We ran LC-ωPBE on rhombohedral MgCd2Hg2Te5 (R3m) (remark: doubtful: differences from other cells or methods may come from unequal k-meshes, smearings or other settings) and found that its theoretical smallest direct gap is 6.848 eV.
As measured, unstrained Sr2InTaO6 (P21/c) has a band gap of 3.84 eV (powder, diffuse reflectance). We ran hybrid DFT (HSE06) on monoclinic Sr2InTaO6 (C2/m) (using the Sr2GaTaO6 cell parameters) and found that its theoretical smallest direct gap is 6.394 eV.
We ran AM05 on monoclinic Pb3S2Se (C2/c) and found that its theoretical smallest direct gap is 0.398 eV.
We ran hybrid DFT (HSE06) on Sr2SiO4 (P21/m) (at 4 GPa) and found that its theoretical smallest direct gap is 6.664 eV.
We ran hybrid DFT (HSE06) on ZnTl2Cl2 (I4/mmm) and found that its theoretical smallest direct gap is 3.035 eV.
When trigonal GaAl2P3 (P3m1) (-0.8% strain applied along the [0001] axis) is calculated with hybrid DFT (HSE06), the theoretical smallest direct gap is 2.961 eV.
When monoclinic Y5LuN6 (C2/m) is calculated with HISS, the theoretical smallest direct gap is 2.136 eV.
When Cd2Hg3S5 (R3m) is calculated with PBE0+SOC, the theoretical smallest direct gap is 1.536 eV.